{"compound": "gamma-TeO2", "space_group": "P212121", "system": "+1% biaxial strain in the (100) plane", "method": "GGA-PBE", "longest O–neighbour distance in the first coordination sphere [Å]": 2.106, "strain along the (100) plane normal [%]": -0.142}
{"compound": "frankdicksonite (barium fluoride)", "method": "WC", "G_Hill [GPa]": 26.13, "VRH Young's modulus [GPa]": 68.60, "stiffness matrix element C11 [GPa]": 95.24, "stiffness matrix element C12 [GPa]": 43.92, "stiffness matrix element C44 [GPa]": 26.45, "experiment": "shear modulus 25.49 GPa (fluorite, single crystal, 298 K, Hill average of single-crystal constants, ultrasonic pulse), Young's modulus 65 GPa, C11 91.99 GPa (single crystal, 298 K), C12 40.02 GPa (single crystal, 300 K), C44 25.68 GPa (single crystal, 298 K)"}
{"compound": "Mo3Ru3P2", "space_group": "Pm", "method": "LDA", "formation enthalpy [eV/atom]": -0.17}
{"compound": "AlGaLi2O4", "space_group": "C2/m", "system": "-1% biaxial strain in the (001) plane", "method": "SevenNet-l3i5 (machine-learned potential)", "energy relative to the unstrained structure [meV atom⁻¹]": 1.384, "average in-plane stress (tensile positive) [GPa]": -2.580}